Simulation summary

* CaZnSi2N4 (space group I-4): evGW@r2SCAN computed minimum direct band gap 5.076 eV
* VTaGe (space group I4/mmm): LDA (VWN) (remark: doubtful: it includes the strain energy of another functional's geometry) ΔE (vs. P4/nmm phase) 14.15 meV per atom
* Al₅P₃AsSb (space group R3m), at the lattice parameters of Ga₅P₃AsSb: MACE-MPA-0 (machine-learned potential) (remark: without LO-TO splitting) highest-frequency Γ mode without LO–TO splitting 433 1/cm
* AlPN₂ (space group P-4m2), at the lattice parameters of AlBN₂: DFT-LDA N(E) within ~0.2 eV of EF 0.335 states/eV per atom
* PbPd₂Mn (space group Fm-3m), (001) in-plane biaxial strain of +1.2%: LAK net magnetization 1.12 μ_B/atom
* CoPtO₂ delafossite, (0001) in-plane biaxial strain of +2.4%: GGA-PBEsol minimum optical phonon frequency ω_min at the Γ point (imaginary modes negative) 160.7 1/cm
* KCs₃I₄ (space group Cmmm): r2SCAN+D4 frequency of the highest optical mode at Γ in the computed cell 91.79 1/cm
* Al₄Ni₃Sc (space group Im-3m): GGA-PBEsol N(E) within ~0.4 eV of EF 0.816 states/eV per atom, frequency of the highest optical mode at Γ in the computed cell 471.1 1/cm
* Ca₂GeSe₄ (space group Ama2), at the lattice parameters of Sr₂GeSe₄: r2SCAN meta-GGA average nearest-neighbor distance ⟨dNN⟩ 2.556 Å, ⟨d⟩ from the Ca site to its 8 NNs 3.300 Å
* In3AlAs3Sb (space group Pm): r2SCAN meta-GGA cell volume per atom 28.6 Å^3/atom
* Al₂Sr₃O₆ (space group I4/mmm), under 6 GPa: vdW-DF3-opt2 cell volume per atom 12.4 Å^3/atom
* AlCuNiNb (space group P6₃mc), at the lattice parameters of ZrNiCuAl: rVV10 N(E) within ~0.2 eV of EF 0.636 states/eV per atom
* MoWTa₂C₄ (space group Pmm2): r2SCAN+rVV10 computed band gap Eg 0.00 eV
* BeZn2Te3 (space group P3m1): HSE06 hybrid DFT computed band gap Eg 2.69 eV
* Ga₄InMgO₈ (space group F-43m): HSE06 hybrid DFT formation enthalpy -1.88 eV atom⁻¹
* Ga₄InCuS₈ (space group P-42m), at the lattice parameters of CuInGa₄Se₈: SG4 computed band gap Eg 0.52 eV
* K3AuO (space group Pm-3m): GGA-PBEsol formation enthalpy -0.70 eV atom⁻¹
* Hg5Se3Te2 (space group R3m), on the lattice of Cd5Se3Te2: r2SCAN meta-GGA minimum optical phonon frequency ω_min at the Γ point (imaginary modes negative) 13.47 1/cm
* TaAlCa₂O₆ (space group Fm-3m): GGA-PBEsol minimum optical phonon frequency ω_min at the Γ point (imaginary modes negative) -199.7 1/cm, average electronic part of the relative permittivity 4.430, n∞ (orientational average) 2.105, birefringence Δn (ne − no) 0.000
* Y₃MgO (space group Pm-3m): r2SCAN meta-GGA bulk modulus B0 74 GPa
* rhombohedral BiBaO₃: GGA-PBEsol cell volume per atom 16.4 Å^3/atom; vs observed: volume = 16.52 Å³/atom (diffraction)
* AlZrZn2 (space group P4/mmm): r2SCAN meta-GGA (remark: without LO-TO splitting) highest-frequency Γ mode without LO–TO splitting 256 1/cm
* sinoite (Si₂N₂O), (010) in-plane biaxial strain of -4.5%: DFT-LDA computed band gap Eg 5.66 eV
* AlMo (space group P6₃/mmc), at the lattice parameters of TaAl: DFT-LDA N(E) within ~0.2 eV of EF 0.735 states/eV per atom, average Fermi velocity 5.234 10⁵ m/s
* AuS₂Cl (space group C222₁): PET-OMat-S+D3(BJ) (machine-learned potential) (remark: without LO-TO splitting) highest-frequency Γ mode without LO–TO splitting 642 1/cm
* HgYCsF₆ (space group P312), ε_[0001] = -1%, uniaxial: GGA-PBEsol minimum optical phonon frequency ω_min at the Γ point (imaginary modes negative) 50.28 1/cm, average electronic part of the relative permittivity 2.216, n∞ (orientational average) 1.489, birefringence Δn (ne − no) -0.086
* Ru3Ni (space group P-6m2): DFT-LDA formation enthalpy 0.07 eV atom⁻¹
* InCu₂ (space group P4/nmm): PET-OMat-S (machine-learned potential) formation enthalpy 0.05 eV atom⁻¹; vs observed: InCu2 (η, P63/mmc): formation enthalpy = -24 kJ/mol
* InZrMg₂ (space group P4/mmm): PET-OMat-S (machine-learned potential) (remark: without LO-TO splitting) highest-frequency Γ mode without LO–TO splitting 262 1/cm
* ScLiSSe (space group P3m1): GGA-PBEsol stiffness matrix element C13 27.18 GPa, stiffness matrix element C33 83.06 GPa, stiffness matrix element C44 1.72 GPa, VRH Poisson's ratio 0.385
* HfO2 (space group P42/nmc), +3% uniaxial strain along [001]: DFT-LDA total energy per atom referenced to zero strain 9.293 meV per atom, σ_uniaxial (tensile > 0) 8.783 GPa
* InAgCa₂S₄ (space group Cm): PET-OMAD-S (machine-learned potential) minimum optical phonon frequency ω_min at the Γ point (imaginary modes negative) 29.26 1/cm